Calculated properties

Zr6CoCl15 (Im-3m), neutral Cu_i center, 44-atom cell by HSE -> theoretical max. energy gap near E_F 1.001 eV, net magnetic moment of the simulation cell (spin only) 1 Bohr magnetons, maximum atom-resolved spin moment 0.776 Bohr magnetons
Sc3InAl4N8 (Cm), neutral In_Sc center (site 3 of 3), 32-atom cell by HSE -> theoretical max. energy gap near E_F 2.838 eV, theoretical E_gap (HOMO-LUMO) 2.838 eV
Ga4AsSb3 (Cm), Al_Ga center (site 2 of 6), 6.25% Al by GW (G0W0 from r2SCAN) -> theoretical max. energy gap near E_F 0.694 eV, theoretical E_gap (HOMO-LUMO) 0.694 eV [expt.: undoped GaAs0.25Sb0.75 (alloy, F-43m): band gap 0.68 eV (polycrystal, 300 K, optical)]
GaAl5As6 (P-4m2) by rVV10 -> theoretical max. energy gap near E_F 1.179 eV, theoretical E_gap (HOMO-LUMO) 1.179 eV
α-As2Te3 by GW (G0W0 from r2SCAN) -> theoretical max. energy gap near E_F 0.790 eV, theoretical E_gap (HOMO-LUMO) 0.790 eV [expt.: band gap 1.0 eV (monoclinic, 0 K)]
Cu2Te2O5Cl2 (P-4), F_Cl center, 1 in 8 by GGA-PBEsol (remark: not the ground state; doubtful) -> theoretical max. energy gap near E_F 1.163 eV
CdAlSbTe (R3m) by HSE -> theoretical max. energy gap near E_F 1.670 eV, theoretical E_gap (HOMO-LUMO) 1.670 eV
Ga7P6As (R3m) by HSE -> theoretical max. energy gap near E_F 2.015 eV, theoretical E_gap (HOMO-LUMO) 2.015 eV
SrLa2ZrO6 (R3) by HSE -> theoretical max. energy gap near E_F 5.718 eV, theoretical E_gap (HOMO-LUMO) 5.718 eV
wurtz-stannite Cu2HgSiS4, C_S center (site 3 of 3), 12.5% C by evGW0@r2SCAN -> theoretical max. energy gap near E_F 0.954 eV, theoretical E_gap (HOMO-LUMO) 0.954 eV
IrN2 (P21/c), Cr substituting for Ir, 1 in 16 by r2SCAN+rVV10 (remark: doubtful: the moment doesn't fit the electron count, so bands are partly filled on this k-mesh) -> theoretical max. energy gap near E_F 0.337 eV, theoretical E_gap (HOMO-LUMO) 0.000 eV
Cs2GeI4 (I4/mmm), neutral V_Ge center, 35-atom cell by r2SCAN+rVV10 (remark: doubtful: the moment doesn't fit the electron count, so bands are partly filled on this k-mesh) -> theoretical max. energy gap near E_F 2.177 eV, theoretical E_gap (HOMO-LUMO) 0.000 eV
NaAgF2 (P63/mmc) by GGA-PBEsol -> theoretical max. energy gap near E_F 1.351 eV, theoretical E_gap (HOMO-LUMO) 1.351 eV
alpha-Si3N4, Ag_Si center (site 1 of 2), 1 in 24 by HISS -> theoretical max. energy gap near E_F 3.986 eV, theoretical E_gap (HOMO-LUMO) 1.832 eV, net magnetic moment of the simulation cell (spin only) 1 Bohr magnetons, maximum atom-resolved spin moment 0.381 Bohr magnetons [expt.: undoped Si3N4 (P31c): optical gap 5.6 eV (powder, diffuse reflectance edge)]
Cs3PdH5 (P4/mbm), neutral Cu_i center, 36-atom cell by B3PW91 -> theoretical max. energy gap near E_F 2.302 eV, net magnetic moment of the simulation cell (spin only) 1 Bohr magnetons, maximum atom-resolved spin moment 0.203 Bohr magnetons
LiCaCl3 (R3c), neutral V_Ca center, 40-atom cell by HSE -> theoretical max. energy gap near E_F 6.609 eV, theoretical E_gap (HOMO-LUMO) 0.023 eV, net magnetic moment of the simulation cell (spin only) 2 Bohr magnetons, maximum atom-resolved spin moment 0.313 Bohr magnetons
Ba2CdS3 (Pnma), Cl substituting for S (site 1 of 3), 1 in 24 by HSE -> theoretical max. energy gap near E_F 2.888 eV, theoretical E_gap (HOMO-LUMO) 0.000 eV
LN-type ZnTiO3 by HSEsol -> theoretical max. energy gap near E_F 4.537 eV, theoretical E_gap (HOMO-LUMO) 4.537 eV [expt.: ZnTiO3 (R-3): band gap 3.1 eV]
Ag2CdSnS4 (Pmn21), Li_Ag center, 1 in 8 by r2SCANh -> theoretical max. energy gap near E_F 1.549 eV, theoretical E_gap (HOMO-LUMO) 1.549 eV
cubic diamond (C) by SCAN -> theoretical max. energy gap near E_F 4.533 eV, theoretical E_gap (HOMO-LUMO) 4.533 eV [expt.: band gap 5.4 eV (diamond, 300 K)]
WZ InP, Mo_In center, 1 in 18 by DD-PBE0 (remark: doubtful) -> theoretical max. energy gap near E_F 0.535 eV, theoretical E_gap (HOMO-LUMO) 0.535 eV [expt.: InP (P63mc): band gap 1.42 eV (nanostructure, 300 K, photoluminescence)]
Ga8PAs6Sb (Pm) by r²SCAN -> theoretical max. energy gap near E_F 0.517 eV, theoretical E_gap (HOMO-LUMO) 0.517 eV
Cu3NbS2Te2 (Cmm2) by HSE -> theoretical max. energy gap near E_F 1.774 eV, theoretical E_gap (HOMO-LUMO) 1.774 eV
hexagonal GaTe (P63/mmc) by DD-PBE0 -> theoretical max. energy gap near E_F 0.861 eV, theoretical E_gap (HOMO-LUMO) 0.861 eV [expt.: GaTe (P63/mmc): smallest direct gap 1.45 eV (film, optical transmission)]